Computed values

Compound & Space group & System & Functional & Result & experiment \\
\hline
Li$_2$InFeO$_4$ (lithium indium iron oxide) & I$\bar{4}$m2 & - & LDA & unit-cell edge length a 4.097 Å; c-axis length 8.870 Å; mass per unit volume 5.545 g cm⁻³; mean NN distance 2.003 Å; shortest bond length from Li to its first coordination sphere 2.049 Å; first-shell Li bond distance (max.) 2.244 Å & - \\
B33 ZrNi & Cmcm & (001) plane strained biaxially by -1.6% & r2SCAN & unit-cell edge length a 3.218 Å; b-axis length 9.844 Å; c-axis length 4.119 Å; mass per unit volume 7.633 g cm⁻³; mean NN distance 2.650 Å; shortest bond length from Ni to its first coordination sphere 2.631 Å & ZrNi (Cmcm): a = 3.268, c = 4.101 Å (on the paper's own axes) \\
AuCdIn8 & C222 & - & PBEsol & unit-cell edge length a 6.545 Å; b-axis length 11.74 Å; c-axis length 6.449 Å; mass per unit volume 8.227 g cm⁻³; mean NN distance 2.840 Å & - \\
GePb$_2$C$_2$ & R3m & - & rVV10 & unit-cell edge length a 3.893 Å; c-axis length 51.37 Å; mass per unit volume 7.554 g cm⁻³; mean NN distance 2.116 Å; shortest bond length from Ge to its first coordination sphere 1.973 Å; first-shell Ge bond distance (max.) 2.484 Å & - \\
Sc2In3GaN6 & Cm & +2.4% biaxial strain in the (001) plane & PBEsol & unit-cell edge length a 10.36 Å; b-axis length 4.676 Å; c-axis length 6.321 Å; mass per unit volume 6.780 g cm⁻³; mean NN distance 2.183 Å; shortest bond length from N to its first coordination sphere 2.129 Å & - \\
Cs2Zn3ZrF12 & R-3m & +2.4% biaxial strain in the (0001) plane & r2SCAN & unit-cell edge length a 7.574 Å; mass per unit volume 4.128 g cm⁻³; mean NN distance 2.138 Å; shortest bond length from Zn to its first coordination sphere 2.007 Å & - \\
PbSi4C3Ge2 & R3m & at 8 GPa & LDA & unit-cell edge length a 3.410 Å; c-axis length 43.32 Å; mass per unit volume 5.718 g cm⁻³; mean NN distance 1.990 Å; average distance from the Pb site to its 3 nearest neighbors 2.157 Å & - \\
YPdInO$_4$ (yttrium palladium indium oxide) & I4mm & - & PBE & unit-cell edge length a 3.933 Å; c-axis length 11.66 Å; mass per unit volume 6.889 g cm⁻³; mean NN distance 2.139 Å & - \\
Li$_2$La$_2$Ti$_3$O$_{10}$ (lithium lanthanum titanium oxide) & I4/mmm & under 12 GPa & PBEsol & unit-cell edge length a 3.808 Å; c-axis length 24.17 Å; mass per unit volume 5.641 g cm⁻³; mean NN distance 1.939 Å; shortest bond length from La to its first coordination sphere 2.479 Å; first-shell La bond distance (max.) 2.807 Å & Li2La2Ti3O10 (I4/mmm) at ambient pressure: a = 3.83, c = 26.56 Å (powder X-ray diffraction) \\
GaAlO$_3$ (gallium aluminum oxide) & Pmn2$_1$ & (001) plane strained biaxially by +1% & PBEsol & unit-cell edge length a 3.091 Å; b-axis length 4.736 Å; c-axis length 9.868 Å; mass per unit volume 3.327 g cm⁻³; mean NN distance 1.745 Å; shortest bond length from Al to its first coordination sphere 1.682 Å & - \\
CaCu5-type LaNi$_5$ & - & - & PBEsol & unit-cell edge length a 4.914 Å; c-axis length 3.918 Å; mass per unit volume 8.761 g cm⁻³; mean NN distance 2.489 Å; shortest bond length from La to its first coordination sphere 2.837 Å; first-shell La bond distance (max.) 3.143 Å & a = 5.015, c = 3.987 Å (CaCu5 type), density = 8.3 g/cm³ \\
CuAu-ordered Ga2PAs & P-4m2 & +0.5% biaxial strain in the (001) plane & PBE & unit-cell edge length a 3.997 Å; c-axis length 5.600 Å; mass per unit volume 4.554 g cm⁻³; mean NN distance 2.426 Å; shortest bond length from P to its first coordination sphere 2.411 Å; first-shell P bond distance (max.) 2.411 Å & - \\